[DFT (r2SCAN)] Zr3La2O9 in P-1, no. 2 (remark: without LO-TO splitting): ω_max(Γ) = 742 cm^-1
[DFT (r2SCAN)] Al4CuO8H3 in P-6m2, no. 187 (remark: without LO-TO splitting): ω_max(Γ) = 1984 cm^-1
[B3LYP] SrGe3Se4 in R3m (remark: without LO-TO splitting): ω_max(Γ) = 200 cm^-1
[r²SCAN+rVV10] SrAl2O4 in C2 (remark: without LO-TO splitting): ω_max(Γ) = 926 cm^-1
[DFT (r2SCAN)] Ti12La2Ba9O36 in Cm, no. 8 (remark: without LO-TO splitting): ω_max(Γ) = 807 cm^-1
[PBE0] Hf2ThO6 in C2/m, no. 12 (remark: without LO-TO splitting): ω_max(Γ) = 735 cm^-1
[DFT (r2SCAN)] Al2BeSiN4 in I-4, no. 82 (remark: without LO-TO splitting): ω_max(Γ) = 835 cm^-1
[r²SCANh] Hf2CN2F6 in Cmmm, no. 65 (remark: without LO-TO splitting): ω_max(Γ) = 2276 cm^-1
[r²SCANh] Ca7(CN2)3F8 in P21/m (remark: without LO-TO splitting): ω_max(Γ) = 2109 cm^-1
[DFT (r2SCAN)] tetragonal lanthanum niobate (remark: without LO-TO splitting): ω_max(Γ) = 807 cm^-1; vs lab value: LaNbO4 (C2/c): highest zone-centre phonon = 803 cm⁻¹ (at room temperature, by Raman spectroscopy, on a polycrystal)
[DFT (r2SCAN)] Si17C18 in Cm, no. 8 (remark: without LO-TO splitting): ω_max(Γ) = 964 cm^-1
[HSEsol] AlGa2As3 in C2, no. 5 (remark: without LO-TO splitting): ω_max(Γ) = 374 cm^-1
[r²SCANh] AgYO2 in R-3m, no. 166 (remark: without LO-TO splitting): ω_max(Γ) = 616 cm^-1
[DFT (r2SCAN)] zinc metasilicate in P21, no. 4 (remark: without LO-TO splitting): ω_max(Γ) = 1149 cm^-1
[r²SCAN+D4] BiAsO3 in P21, no. 4 (remark: without LO-TO splitting): ω_max(Γ) = 727 cm^-1
[DFT (r2SCAN)] ScGaO3 in R3c (remark: without LO-TO splitting): ω_max(Γ) = 664 cm^-1